Simulation summary

| formula | symmetry | system | theory | remark | result | experiment |
|---|---|---|---|---|---|---|
| Ca4Sn2SeS7 | Pm | - | r²SCAN | - | lattice constant a 7.139 Å; lattice constant b 3.966 Å; lattice constant c 11.51 Å; density 3.572 g/cm³; mean distance to the nearest neighbour 2.638 Å; β of the conventional cell 90.04 ° | - |
| Rb4AlGa3Si2Ge2 | Imm2 | - | r²SCAN | - | lattice constant a 4.230 Å; lattice constant b 23.15 Å; lattice constant c 7.319 Å; density 3.611 g/cm³; mean distance to the nearest neighbour 2.880 Å; shortest distance from Rb to its first shell of neighbours 3.765 Å | - |
| Tl2Ga2S3Te | P3m1 | at 1 GPa | r2SCAN+D3(BJ) | - | lattice constant a 3.874 Å; lattice constant c 15.99 Å; density 6.165 g/cm³; mean distance to the nearest neighbour 2.541 Å; shortest distance from Ga to its first shell of neighbours 2.420 Å; longest distance from Ga to its first shell of neighbours 2.610 Å | - |
| Cs3AsO4 | P63 | - | PBEsol | doubtful | lattice constant a 9.411 Å; lattice constant c 6.023 Å | - |
| Cs3RbPd2Te4 | C2 | - | r²SCAN | - | lattice constant a 9.327 Å; lattice constant b 11.17 Å; lattice constant c 8.170 Å; density 5.243 g/cm³; mean distance to the nearest neighbour 3.125 Å; β of the conventional cell 116.1 ° | - |
| KZnP | P63/mmc | - | r²SCAN | - | lattice constant a 4.059 Å; lattice constant c 10.15 Å; density 3.106 g/cm³; mean distance to the nearest neighbour 2.714 Å | a = 4.09, c = 10.14 Å (diffraction) |
| HfSn2Se6 | C2/m | - | r2SCAN+D3(BJ) | - | lattice constant a 14.06 Å; lattice constant b 3.794 Å; lattice constant c 9.191 Å; density 6.262 g/cm³; mean distance to the nearest neighbour 2.689 Å; β of the conventional cell 105.8 ° | - |
| GeGa2O4 | Ama2 | - | r²SCAN | - | lattice constant a 8.285 Å; lattice constant b 9.780 Å; lattice constant c 5.077 Å; density 4.457 g/cm³; mean distance to the nearest neighbour 1.835 Å; shortest distance from Ga to its first shell of neighbours 1.781 Å | - |
| CsKLi2Te2 | P4mm | - | r²SCAN | - | lattice constant a 4.939 Å; lattice constant c 8.283 Å; density 3.626 g/cm³; mean distance to the nearest neighbour 3.133 Å; mean distance from Li to its 4 nearest neighbours 2.887 Å | - |
| FeIr3 | P4/mmm | - | PBEsol | - | lattice constant a 3.769 Å; lattice constant c 3.763 Å; density 19.65 g/cm³; mean distance to the nearest neighbour 2.663 Å | FeIr3 (chengdeite, Pm-3m): density 19.3 g/cm³ (X-ray density) |
| zinc-blende gallium nitride | F-43m | at 4 GPa | r²SCAN | - | lattice constant a 4.477 Å; density 6.198 g/cm³; mean distance to the nearest neighbour 1.939 Å; shortest distance from Ga to its first shell of neighbours 1.939 Å; longest distance from Ga to its first shell of neighbours 1.939 Å; change in volume -1.938 % | GaN (zincblende, F-43m) at ambient pressure: a = 4.49 Å, density 6.095 g/cm³ |
| TaWMo2S8 | P3m1 | +1% biaxial strain in the (0001) plane | r2SCAN+D3(BJ) | - | lattice constant a 3.240 Å; lattice constant c 24.53 Å; density 6.053 g/cm³; mean distance to the nearest neighbour 2.425 Å; shortest distance from S to its first shell of neighbours 2.417 Å; longest distance from S to its first shell of neighbours 2.446 Å | - |
| TaMoRu3Pt3 | P-6m2 | - | r²SCAN | - | lattice constant a 5.549 Å; lattice constant c 4.415 Å; density 16.44 g/cm³; mean distance to the nearest neighbour 2.724 Å | - |
| orthorhombic MgSiN2 | Pna21 | +1.2% uniaxial strain along [100] | r²SCAN | - | lattice constant a 5.335 Å; lattice constant b 6.420 Å; lattice constant c 4.980 Å; density 3.131 g/cm³; mean distance to the nearest neighbour 1.824 Å; shortest distance from N to its first shell of neighbours 1.732 Å | MgSiN2 (Pna21): a = 5.282, b = 6.459, c = 4.986 Å (293 K, powder XRD, on the paper's own axes); unstrained MgSiN2 (Pna21): density 3.12 g/cm³ (X-ray density, X-ray powder diffraction) |
| YMn2Ge2 | I4/mmm | - | r²SCAN | - | lattice constant a 4.082 Å; lattice constant c 10.98 Å; density 6.242 g/cm³; mean distance to the nearest neighbour 2.635 Å | a = 3.984, c = 10.85 Å (ThCr2Si2 type, powder, 293 K, neutron diffraction), density 6.63 g/cm³ (ThCr2Si2 type, powder, 293 K, from lattice constants, neutron diffraction) |
| Ag4Cu | Fmmm | - | PBEsol | doubtful: the k-mesh, or the interpolation on it, may be too coarse | lattice constant a 4.024 Å; lattice constant b 4.037 Å; lattice constant c 19.22 Å | - |
| chalcopyrite silver indium telluride | - | - | HSE06 | - | lattice constant a 6.533 Å; lattice constant c 12.82 Å; density 5.799 g/cm³; mean distance to the nearest neighbour 2.811 Å; shortest distance from Ag to its first shell of neighbours 2.811 Å; longest distance from Ag to its first shell of neighbours 2.811 Å | a = 6.46 Å, density 6.12 g/cm³ (chalcopyrite, X-ray) |
| Ba2HfSe4 | I4/mmm | +1% biaxial strain in the (001) plane | HSE06 | - | lattice constant a 5.218 Å; lattice constant c 16.27 Å; density 5.764 g/cm³; mean distance to the nearest neighbour 2.789 Å; shortest distance from Se to its first shell of neighbours 2.609 Å; longest distance from Se to its first shell of neighbours 2.669 Å | - |
| NaSbTe2 | R3m | - | r²SCAN | - | lattice constant a 4.369 Å; lattice constant c 23.45 Å; density 5.138 g/cm³; mean distance to the nearest neighbour 3.135 Å | NaSbTe2 (cubic, Fm-3m): density 5.24 g/cm³ (calculated from lattice parameters; quenched, metastable) |
| Al6As5Sb | P-4m2 | at 3 GPa | r²SCAN | - | lattice constant a 4.025 Å; lattice constant c 17.04 Å; density 3.960 g/cm³; mean distance to the nearest neighbour 2.452 Å; shortest distance from As to its first shell of neighbours 2.439 Å; longest distance from As to its first shell of neighbours 2.442 Å | - |
| seleninyl fluoride | Pca2_1 | at 2 GPa | r2SCAN+D3(BJ) | - | lattice constant a 5.333 Å; lattice constant b 7.203 Å; lattice constant c 5.954 Å; density 3.861 g/cm³; mean distance to the nearest neighbour 1.681 Å; shortest distance from F to its first shell of neighbours 1.731 Å | SeOF2 (Pca21): a = 5.65, b = 7.46, c = 6.24 Å (diffraction, on the paper's own axes) |
| MnIrCoGe | F-43m | at 9 GPa | r²SCAN | - | lattice constant a 5.849 Å; density 12.57 g/cm³; mean distance to the nearest neighbour 2.533 Å; shortest distance from Co to its first shell of neighbours 2.533 Å; longest distance from Co to its first shell of neighbours 2.533 Å; change in volume -3.741 % | - |
| Pd2InAl2 | C2/m | - | r²SCAN | - | lattice constant a 7.631 Å; lattice constant b 4.405 Å; lattice constant c 5.186 Å; density 7.270 g/cm³; mean distance to the nearest neighbour 2.522 Å; mean distance from In to its 6 nearest neighbours 2.691 Å | - |
| rock-salt calcium telluride | - | - | r²SCAN | - | lattice constant a 6.389 Å; density 4.271 g/cm³; mean distance to the nearest neighbour 3.194 Å; mean distance from Te to its 6 nearest neighbours 3.194 Å | a = 6.358 Å (cubic), density 4.33 g/cm³ (B1) |
| Al3BP3As | Pmm2 | -1.5% biaxial strain in the (001) plane | r²SCAN | - | lattice constant a 3.655 Å; lattice constant b 7.408 Å; lattice constant c 5.404 Å; density 2.946 g/cm³; mean distance to the nearest neighbour 2.200 Å; shortest distance from As to its first shell of neighbours 2.385 Å | - |
| HfMoGe4 | C2/m | - | r²SCAN | - | lattice constant a 9.138 Å; lattice constant b 3.356 Å; lattice constant c 6.906 Å; density 9.532 g/cm³; mean distance to the nearest neighbour 2.733 Å; β of the conventional cell 111.6 ° | - |
| Mg2Sn2GeO8 | C2 | - | r²SCAN | - | lattice constant a 10.07 Å; lattice constant b 5.936 Å; lattice constant c 5.221 Å; density 5.303 g/cm³; mean distance to the nearest neighbour 1.969 Å; β of the conventional cell 102.3 ° | - |
| V3Mo5 | P4/mmm | -1% biaxial strain in the (001) plane | r²SCAN | - | lattice constant a 3.053 Å; lattice constant c 12.41 Å; density 9.085 g/cm³; mean distance to the nearest neighbour 2.652 Å; shortest distance from V to its first shell of neighbours 2.644 Å; longest distance from V to its first shell of neighbours 2.660 Å | - |
| Pb4SSe2Te | P2/m | - | r²SCAN | - | lattice constant a 7.622 Å; lattice constant b 4.402 Å; lattice constant c 7.624 Å; density 7.896 g/cm³; mean distance to the nearest neighbour 3.079 Å; β of the conventional cell 109.5 ° | - |
| Cs2Ba2AsSb | P4mm | at 0.5 GPa | r²SCAN | - | lattice constant a 5.773 Å; lattice constant c 8.615 Å; density 4.264 g/cm³; mean distance to the nearest neighbour 3.432 Å; shortest distance from Cs to its first shell of neighbours 3.640 Å; longest distance from Cs to its first shell of neighbours 3.646 Å | - |
| IrCu4Al5 | P4/m | - | r²SCAN | - | lattice constant a 6.601 Å; lattice constant c 2.985 Å; density 7.422 g/cm³; mean distance to the nearest neighbour 2.549 Å | - |
| Cd2Hg2STe3 | P3m1 | - | r²SCAN | - | lattice constant a 4.531 Å; lattice constant c 14.81 Å; density 6.561 g/cm³; mean distance to the nearest neighbour 2.732 Å | - |